DFT results

## Mo1 Ni2 Ti3 in P4/mmm, neutral Ti on the Ni site, 24-atom cell
DFT (r2SCAN) results
electronic density of states near the Fermi level (within about 0.4 eV): 1.057 states/eV per atom

## Cu2 Ge4 Ta1 Ti1 in P4mm
DFT (r2SCAN) results
electronic density of states near the Fermi level (within about 0.4 eV): 0.232 states/eV per atom

## Y2Pd2Cu3 in C2/m
TM results
electronic density of states near the Fermi level (within about 0.2 eV): 0.505 states/eV per atom

## ordered Ba0.5Ca0.5ZnSn in Imm2
vdW-DF3-opt1 results
electronic density of states near the Fermi level (within about 0.4 eV): 0.319 states/eV per atom

## Ge2 Ni1 Sr2 (010) in C2/m, 4.3 Å film
PET-OMAD-S (machine-learned potential) results
surface energy σ: 0.61 J/m2

## Au4 Nb1 (101) in I4/mmm, 8.6 Å film
DFT (r2SCAN) results
surface energy σ: 1.41 J/m2

## Ni1 Rh4 Zn1 in C2/m
DFT (r2SCAN) results
cell volume per atom: 13.2 Å3/atom

## Ir7 Mn1 in I4/mmm, neutral Ir monovacancy (site 3 of 3), 32-atom cell
r2SCAN+rVV10 results
electronic density of states near the Fermi level (within about 0.4 eV): 0.887 states/eV per atom
total spin magnetic moment of the cell: 0.000 μ_B
highest spin moment of any atom: 3.781 μ_B

## Ga2 O7 Ti2 in P21/c, neutral Ti monovacancy, 44-atom cell
DFT (r2SCAN) results
total spin magnetic moment of the cell: 2 μ_B
highest spin moment of any atom: 0.687 μ_B

## Mo3 Nb2 Si10 (010) in Fmmm, 8.0 Å film
TM results
electron work function: 4.36 eV

## Br1 La5 Sb3 in P63/mcm, neutral interstitial H, 36-atom cell, from the pure elements
r2SCAN+SOC results
remark: doubtful: it includes the strain energy of another functional's geometry
formation enthalpy: -0.19 eV

## Br1 H1 K2 O1 (100) in P21/m, 6.3 Å film
DFT-PBEsol results
ionisation energy: 4.47 eV

## Al1 Nb1 Pd14 in P4/mmm, neutral interstitial O, 32-atom cell
hybrid DFT (HSE06) results
electronic density of states near the Fermi level (within about 0.4 eV): 0.592 states/eV per atom

## Au1 Ga2 In1 La1 (100) in Imm2, 8.7 Å film
DFT (LDA) results
remark: doubtful: it includes the strain energy of another functional's geometry
surface energy σ: 1.16 J/m2

## Hf2Zr2Al3 in Cmmm, neutral Hf vacancy, 28-atom cell
DFT (r2SCAN) results
electronic density of states near the Fermi level (within about 0.4 eV): 0.651 states/eV per atom

## Ta6RhPt5 in Immm, (001) surface, 17.8 Å film
SCAN+rVV10 results
electronic density of states near the Fermi level (within about 0.2 eV): 0.647 states/eV per atom

## Br1 Ca2 H3 in P-3m1, neutral Br monovacancy, 54-atom cell
hybrid DFT (HSE06) results
mean outward displacement of first-shell atoms from the defect site: -0.022 Å
maximum host-atom displacement: 0.039 Å

## Pt2 Ru1 (001) in I4/mmm, 17.5 Å film
DFT-PBEsol results
electron work function: 5.58 eV

## In1 Ir2 Sc1 in P4/mmm, Au dopant on an Ir site, 1 in 16
DFT (r2SCAN) results
substitution energy: 0.54 eV

## Cu1 La1 Rh1 Zn1 in R3m
hybrid DFT (HSE06) results
electronic density of states near the Fermi level (within about 0.2 eV): 0.392 states/eV per atom
Fermi-surface average of vF: 5.240 10⁵ m/s

## MnB4O7 in Cmcm, Sn substituting for B (site 1 of 2), 1 in 16
DFT (r2SCAN) results
remark: doubtful
total spin magnetic moment of the cell: 19 μ_B

## Ag2In2GeO6 in C2/m, (110) surface, 9.4 Å film
r2SCAN+D3(BJ)-ATM results
ionisation energy: 4.99 eV

## KZrF5 in Immm
r2SCAN+D3(BJ)-ATM results
cell volume per atom: 20.0 Å3/atom
measured: KZrF5 (P-1): volume = 13.64 Å³/atom (293 K, diffraction)

## ordered Mg1.5Zn1.5Ga (110) in Cmcm, 7.7 Å film
DFT-PBEsol results
electronic density of states near the Fermi level (within about 0.2 eV): 0.383 states/eV per atom